First-principles data

LiTaO3 (space group #63) by MACE-MPA-0 (machine-learned potential) → cell volume per atom 14.8 A^3/atom [experiment: LiTaO3 (R3c): volume = 10.57 Å³/atom (293 K, diffraction)]
ScAlO3 (space group #161) by DFT (PBE) → cell volume per atom 10.0 A^3/atom [experiment: ScAlO3 (Pnma): volume = 9.30 Å³/atom (293 K, diffraction)]
La2PdCuSb4 (space group #115) by PET-MAD-S 1.6 (machine-learned potential) → cell volume per atom 25.3 A^3/atom
MgCdTe2 (space group R3m) by PBE+D3(BJ) → cell volume per atom 33.8 A^3/atom
Fe3Pt2Ni5 (space group C2/m), +4.5% biaxial strain in the (001) plane by PET-OMat-S (machine-learned potential) → cell volume per atom 12.5 A^3/atom
Th2Zn17-type Sm2Fe15Al2 (space group R-3m) by DFT (PBE) → cell volume per atom 13.5 A^3/atom
Zn8S5Se3 (space group #156), -1% biaxial strain parallel to (0001) by PET-MAD-S 1.6 (machine-learned potential) → cell volume per atom 20.5 A^3/atom
CdAl4O7 (space group C2/c), +2.4% uniaxial strain along [100] by DFT (PBEsol) → cell volume per atom 12.3 A^3/atom